According to r2SCAN, YbAgGe [No. 189] has a formation energy of -0.57 eV/atom.

At the Boltzmann equation in r2SCAN level, low-temperature monoclinic bismuth(III) phosphate shows a fractional contribution of intermode tunnelling to κph at T = 300 K from the phonon Boltzmann equation in r2SCAN of 28.66 %, an anisotropy factor κ_lat(max)/κ_lat(min) at T = 300 K from the BTE with the r2SCAN meta-GGA of 1.44, a κ_lat along the lowest-conductivity axis (T = 300 K, BTE, r²SCAN) of 1.25 W m⁻¹ K⁻¹, a ⟨Γ/ω⟩ (phonon BTE, r2SCAN, 300 K) of 4.29 % and a mean phonon thermal conductivity at 300 K calculated with the r2SCAN functional of 1.47 W m⁻¹ K⁻¹.

At the r2SCAN level, the 2H-silicon carbide (11-20) surface shows an E_surf of 2.86 J m⁻². Experiment gives SiC (hexagonal, P63mc) a mean surface energy of 3 J/m².

According to spin-polarised G0W0 from r2SCAN+U (with r2SCAN+U's spin-orbit coupling added), ferberite (FeWO4) [P2/c] (start: r²SCAN+U) has an energy of the lowest empty d state above the CBM (G0W0 on r2SCAN+U, with SOC) of 0.00 eV.

According to r2SCAN+rVV10, Ruddlesden–Popper Ba₃Zr₂O₇ has an average volume per atom of 15.9 Å³ per atom.

According to r2SCAN, from the Fermi surface, RuGe₂ [No. 12] has a mean plasma energy ħω_p of 1.18 eV.

At the r2SCAN level, Ag₃In₂ [No. 164] shows a computed band gap Eg of 0.00 eV.

At the r2SCAN, with independent particles level, CaGdAl₄ [No. 216] shows an Im(ñ) of the film at 193 nm of 2.09, a film refractive index at 193 nm of 0.70 and a thickness needed to block 193 nm light to OD 3 of 55 nm.

According to r2SCAN, La₂MoN₃ [No. 71] has an optical transmission window width above the lowest-energy plasmon of 0.00 eV, an energy width of the hyperbolic regime of 0.36 eV, a C* value in CIELAB colour space of 11, a CIE L* of 69, a colour coordinate a* of 4 and a CIELAB b* of 10.

At the HSEsol level, Al5As3S3 [Cm] shows a computed minimum direct band gap of 2.32 eV, a computed energy gap including spin-orbit interaction of 2.31 eV, a crystal density of 3.13 g/cc and an energy relative to competing phases of 52 meV per atom.

At the r2SCAN level, the (110) surface of Mn3Ru [Fm-3m] shows an E_surf of 1.92 J m⁻².

According to r2SCAN, the InAlTe₃ (110) surface [No. 9] (remark: may be polar) has an E_surf of 0.42 J m⁻².

According to the Bethe-Salpeter equation for an X-ray absorption spectrum (on r2SCAN's bands), cristobalite-type phosphorus oxynitride [No. 24] has a σ_abs at the first N K-edge XAS peak (BSE) of 2.82 Mb.

At the r2SCAN level, the (010) surface of Ti10O13 [C2/m] shows an E_surf of 1.02 J m⁻².

According to r2SCAN, HfMoO₄ [No. 12] (temperature: 600) (remark: without scattering by electrons) has a lattice thermal conductivity along the most conductive direction at 600 K (BTE, r2SCAN) of 4.42 W m⁻¹ K⁻¹, a lattice contribution to the thermal conductivity at 600 K (directional average, single isotope per element, r2SCAN + BTE) of 3.45 W m⁻¹ K⁻¹, a κL along a at 600 K (BTE, r2SCAN) of 3.30 W m⁻¹ K⁻¹, a κph(600 K) parallel to b from the Peierls–Boltzmann equation at the r²SCAN level of 3.60 W m⁻¹ K⁻¹ and a r2SCAN BTE lattice thermal conductivity along c at 600 K of 3.24 W m⁻¹ K⁻¹.

According to r2SCAN+rVV10, Au₂GaBS₄ [No. 82] has a crystal density of 6.85 g/cc, an energy relative to competing phases of 141 meV per atom and a cohesive energy Ec of 3.95 eV/atom.

At the r2SCAN level, La₃As₂S [No. 71] shows a ρph(300 K) along the best-conducting direction (r2SCAN, SOC-corrected where applicable) of 21.28 uOhm cm.

At the HSE06 level, SiSeS [No. 14] shows a computed minimum direct band gap of 3.77 eV.

According to r2SCAN+rVV10, Cd₂Sn₂Bi₃P [No. 5] has a bulk modulus of 39 GPa.

At the r2SCAN level, CaPd₄Au₈ [No. 139] shows a crystal density of 14.36 g/cc, an energy relative to competing phases of 32 meV per atom, a cohesive energy Ec of 3.79 eV/atom and an electronic DOS g(EF) of 0.34 per eV per atom.

At the r2SCAN level, rhombohedral Lu₆UO₁₂ shows a crystal density of 9.69 g/cc, an energy relative to competing phases of -15 meV per atom and a cohesive energy Ec of 7.25 eV/atom.

At the Boltzmann equation in r2SCAN level, post-perovskite CaPtO₃ shows a fractional contribution of intermode tunnelling to κph at T = 300 K from the phonon Boltzmann equation in r2SCAN of 0.72 %, an anisotropy factor κ_lat(max)/κ_lat(min) at T = 300 K from the BTE with the r2SCAN meta-GGA of 3.82, a κ_lat along the lowest-conductivity axis (T = 300 K, BTE, r²SCAN) of 12.19 W m⁻¹ K⁻¹, a ⟨Γ/ω⟩ (phonon BTE, r2SCAN, 300 K) of 0.72 % and a mean phonon thermal conductivity at 300 K calculated with the r2SCAN functional of 27.0 W m⁻¹ K⁻¹.

At the r2SCAN level, Th3PN3 [R3m] shows a formation energy of -1.85 eV/atom.

According to Boltzmann equation in r2SCAN+U, CaCrP₂O₇ [No. 2] (remark: without scattering by spins) has a κL,max/κL,min at 300 K from the r²SCAN+U phonon BTE of 1.95, a lowest directional κL at 300 K (r2SCAN+U, phonon BTE) of 1.66 W m⁻¹ K⁻¹ and a mean phonon thermal conductivity κph at 300 K calculated using r2SCAN with a Hubbard U correction of 2.40 W m⁻¹ K⁻¹.

At the HSE06, of the electrons alone, at long wavelengths level, CaZn4Se5 [P3m1] shows an optical anisotropy Δn of 0.043 and a refraction index of 2.343.

According to HSE06, with r2SCAN's spin-orbit correction, LiBa4CuO4(CO3)2 [I-42m] (wavelength: 170, thickness: 2000, diameter: 50, bias: 3, gap: HSE06, bands: semilocal) has a computed photodiode Eg of 2.75 eV.

According to HSE06, Cu2HgSnSeS3 [Cm] has a computed band gap Eg of 0.55 eV.

According to r2SCAN+rVV10, ScInSe₂ [No. 166] has a formation energy of -1.36 eV/atom.

According to strained cells' stresses (r2SCAN+rVV10), stannite-type Cu₂ZnSiTe₄ has a longitudinal modulus used as AMSET input of 97 GPa.

At the Boltzmann equation in PET-MAD, on a structure that the potential relaxed and DFT didn't level, gallium(II) selenide [No. 186] (temperature: 300, grain: 20) shows a MLIP-BTE ⟨κ_lat⟩ at 300 K of 20.53 W m⁻¹ K⁻¹, a highest principal lattice thermal conductivity at 300 K from the Peierls–Boltzmann equation with a machine-learned force field of 30.16 W m⁻¹ K⁻¹, a Boltzmann-transport lattice thermal conductivity κl along the poorest-conducting direction at 300 K from a machine-learned force field of 1.28 W m⁻¹ K⁻¹, a lattice thermal conductivity anisotropy ratio κ_max/κ_min at 300 K (BTE, machine-learned potential) of 23.64, an isotropic average of κl at 300 K in the absence of isotopic disorder (MLFF-based Boltzmann transport calculation) of 21.64 W m⁻¹ K⁻¹ and a mean relative phonon linewidth at 300 K (BTE, machine-learning potential) of 0.70 %. In experiments on GaSe (P-6m2), the thermal conductivity is 16.2 W/(m K) (single crystal, in the basal plane, 300 K, read from curves of Guseinov & Rasulov 1966).

At the r2SCAN level, GaGeO₂ [No. 166] shows a modulus of rigidity of 76 GPa and a tensile modulus of 196 GPa.

According to r2SCAN, the (11-24) surface of LiSrCd4 [P6/mmm] has an E_surf of 0.65 J m⁻².